{"formula": "Er₂CoGa₃", "sg": "P6₃/mmc", "xc": "PBE", "mean atomic volume [Å³ per atom]": 19.0}
{"formula": "C15 HfNi₂", "sg": "Fd-3m", "xc": "r²SCAN", "mean atomic volume [Å³ per atom]": 13.4, "measured": "volume = 13.72 Å³/atom (diffraction)"}